Calculated properties

At the r²SCAN level, Ra3ZnGe2O8 (P-3m1) shows a volume per atom of 15.9 Å3/atom.

At the r²SCAN level, orthorhombic Mg5AgGa2 (No. 55) shows a volume per atom of 19.3 Å3/atom.

At the r²SCAN level, CaFe2Si2B (P4/mmm) shows a volume per atom of 13.8 Å3/atom.

According to r2SCAN+rVV10, KHgSnBr5 (C2/c) has a volume per atom of 35.7 Å3/atom.

At the r²SCAN level, orthorhombic Ti2PdCu (No. 47) shows a volume per atom of 14.8 Å3/atom.

At the r2SCAN+U+rVV10 level, monoclinic RbMnTiCl6 (No. 15) shows a volume per atom of 28.8 Å3/atom.

At the r²SCAN level, monoclinic FeCoGeSi (No. 4) shows a volume per atom of 11.5 Å3/atom.

According to r²SCAN, monoclinic Au4Zn5Al (No. 12) has a volume per atom of 15.5 Å3/atom.

According to r²SCAN, rhombohedral Y3Mn2Fe7 (No. 166) has a volume per atom of 16.4 Å3/atom.

According to r²SCAN, CuAuSb3 (P-6c2) has a volume per atom of 22.6 Å3/atom.

At the r²SCAN level, orthorhombic NaMnZrS3 (No. 63) shows a volume per atom of 20.5 Å3/atom.

According to r2SCAN+rVV10, orthorhombic LiBa2PaS5 (No. 36) has a volume per atom of 26.2 Å3/atom.

At the r²SCAN level, CuInS2 (R3m) shows a volume per atom of 19.6 Å3/atom. As measured, CuInS2 (I-42d) has a volume of 21.04 Å³/atom (diffraction).

According to r²SCAN, BaPd2Si2 (C2/m) has a volume per atom of 22.6 Å3/atom.

According to r2SCAN+U, orthorhombic Ti3VO8 (No. 21) has a volume per atom of 11.5 Å3/atom.

At the r²SCAN level, orthorhombic MgCO3 (No. 62) shows a volume per atom of 9.6 Å3/atom. As measured, MgCO3 (R-3c) has a volume of 9.31 Å³/atom (297 K, diffraction).

At the r²SCAN level, tetragonal Zr2FeGa8 (No. 123) shows a volume per atom of 16.5 Å3/atom.

At the r²SCAN level, monoclinic KNa4SbO5 (No. 12) shows a volume per atom of 14.9 Å3/atom.

At the r2SCAN+rVV10 level, orthorhombic K3GaSb2 (No. 72) shows a volume per atom of 37.1 Å3/atom.

According to r²SCAN, tetragonal La2Pd3Zn4In (No. 115) has a volume per atom of 20.1 Å3/atom.

At the r²SCAN level, orthorhombic CrCo2 (No. 63) shows a volume per atom of 11.6 Å3/atom.

According to r²SCAN, YCoGe2 (Immm) has a volume per atom of 17.3 Å3/atom.

According to r2SCAN+rVV10, triclinic C13H14BrNO2S2 (No. 2) has a volume per atom of 10.6 Å3/atom.

At the r2SCAN+U level, monoclinic SrCo2(HAsO4)(AsO4)(OH)·H2O (No. 14) shows a volume per atom of 10.6 Å3/atom.